[G₀W₀@r2SCAN] Ag2Au3Sc5O10 [No. 12], start: r²SCAN: least direct gap by G0W0 from r2SCAN = 3.86 eV, excess of the least direct gap over the band gap by G0W0 from r2SCAN = 0.36 eV
[r2SCAN+rVV10] TaMoTeF15 [No. 147]: volume = 14.5 Å³ per atom
[HSE06+D3] PtRuP8F24 [No. 160]: energy of formation = -2.36 eV per atom
[r²SCAN] Co4NiPt4 [No. 12]: net moment = 1.13 μB per atom
[HSE06+D3] KInSe2 [C2/c]: theoretical least direct gap = 2.54 eV, theoretical band gap with spin-orbit coupling = 2.43 eV, density = 4.37 g/cm³, energy above competing phases = 31 meV/atom [measured: KInSe2 (C2/c): band gap 2.71 eV (film, UV/visible spectroscopy), optical gap 2.71 eV (at an unstated temperature, from a Tauc plot of absorption, on a film)]
[r²SCAN] CoRh2Cd [No. 225]: net moment = 0.95 μB per atom
[r2SCAN+rVV10] rock-salt tin telluride [No. 225]: mean surface energy of the equilibrium shape = 0.38 J/m², flatness of the equilibrium shape = 1, elongation of the equilibrium shape = 1, sphericity of the equilibrium shape = 0.97, formation energy of a 5 nm particle = -0.191 eV per atom
[r2SCAN+U] BeAl2O4 (beryllium aluminate) [No. 62], (010) surface (remark: may be polar): surface energy = 2.80 J/m²
[r²SCAN] Co4Sc3Cr2V3O16 [No. 3]: energy above competing phases = 39 meV/atom
[r²SCAN] Os2Al2Si [No. 107]: net moment = 0.00 μB per atom
[r2SCAN+rVV10] Li4TiSe4 [No. 62]: volume = 21.8 Å³ per atom
[r²SCAN] Hf9Ta7N24 (111) [No. 2]: surface energy = 1.23 J/m²
[r²SCAN] Ca2AlTaO6 [No. 148]: net moment = 0.00 μB per atom
[HSE06, as a correction to r2SCAN] SrCa2WO6 [R3], (11-20) surface, against: GaN (remark: a learned potential puts a cut that couldn't be used 0.24 J/m² lower): ionisation energy by HSE06 = 7.49 eV, electron affinity by HSE06 = 2.50 eV
[r2SCAN+U+rVV10] Ca2Ni3O8 (31-1) [No. 12], non-spin-polarized: surface energy = 1.28 J/m²
[GGA-PBEsol] CaZrGe [No. 129]: volume = 23.9 Å³ per atom
[r²SCAN] MgAg6Al2 [No. 71]: volume = 16.7 Å³ per atom
[HSE] HfNbO3N [No. 2]: theoretical band gap = 3.23 eV
[r2SCAN+U] RhVO4 [Cmcm]: density = 5.02 g/cm³, energy above competing phases = -25 meV/atom
[HSE] SrCu2O4 [No. 88]: theoretical band gap = 2.31 eV
[an estimate of Ce³⁺'s light (r2SCAN+U ΔSCF and a learned potential's force constants, scaled to measurement)] Ca3MgHfSi3O12 [No. 206]: estimated energy of Ce³⁺'s 5d-4f emission = 2.40 eV
[r2SCAN+rVV10] Ti12GeW2O32 [No. 69]: net moment = 0.00 μB per atom
[r²SCAN] Mn7Ni5Al4 (110) [No. 215]: surface energy = 1.73 J/m²
[r²SCAN] La5YIr3 [Cm], (10-1) surface: surface energy = 0.53 J/m²
[r2SCAN+U+rVV10] TlCu3O2 [No. 166]: net moment = 0.00 μB per atom
[r²SCAN] GaAl12 [No. 2]: net moment = 0.00 μB per atom
[r2SCAN+rVV10] TaSeS [No. 62], non-spin-polarized: energy of formation = -1.07 eV per atom
[r²SCAN] LiV6Cu7 (001) [No. 12]: work function = 3.24 eV
[r²SCAN] InTa6C3Se6 [P31m]: density = 9.03 g/cm³, cohesive energy = 6.28 eV/atom, states at Fermi level = 0.296 per eV per atom
[HSE06 with spin-orbit coupling where it matters, at 300 K] Cu2BeGeS4 [No. 82]: density-of-states mass of the holes in HSE06 = 0.77 mₑ
[r²SCAN] CaY5Al3 [Pnma]: density = 3.87 g/cm³, energy above competing phases = 20 meV/atom, cohesive energy = 4.03 eV/atom, states at Fermi level = 0.61 per eV per atom
[r2SCAN+D4] Bi2OS2 [No. 63]: energy of formation = -0.76 eV per atom